DFT results

| formula | space group | case | measured | functional | computed min. direct gap [eV] |
|---|---|---|---|---|---|
| RbNaMgF4 | P4/mmm | - | - | LAK | 5.702 |
| CaCdBr4 | P2/m | +1.5% uniaxial strain along [001] | - | LDA | 2.691 |
| Cs2HfCl6 | Fm-3m | on the lattice of Cs2GeCl6 | unstrained Cs2HfCl6 (Fm-3m): optical gap 5.6 eV (powder, photoluminescence excitation maximum of the intrinsic 375 nm emission) | WC | 4.184 |
| ZnInGaTe4 | C2 | +3% biaxial strain in the (001) plane | - | LAK | 1.281 |
| 2H-tungsten diselenide | P63/mmc | - | smallest direct gap 1.71 eV (2H, 77 K, A exciton transition energy, exciton binding not added) | PBE0 | 2.855 |
| SrCaSn2O6 | Fm-3m | at 7.5 GPa | - | HSE06 | 4.016 |
| Cs2CuAlCl6 | Fm-3m | on the lattice of Cs2CuAlBr6 | - | PBE | 0.695 |
| GaNbO4 (gallium niobate) | P21/c | on the lattice of AlNbO4 | - | SCAN | 2.658 |
| CdZnSnO4 | Imma | -4.5% uniaxial strain along [100], other dimensions held | - | PBEsol | 0.569 |
| RuSe2 (ruthenium diselenide) | Pnnm | - | - | PBEsol | 1.099 |
| rhodochrosite (manganese(II) carbonate) | - | - | - | PBEsol | 2.148 |
| Sc2PbHfO6 | R-3 | at 3 GPa | - | HSE06 | 4.423 |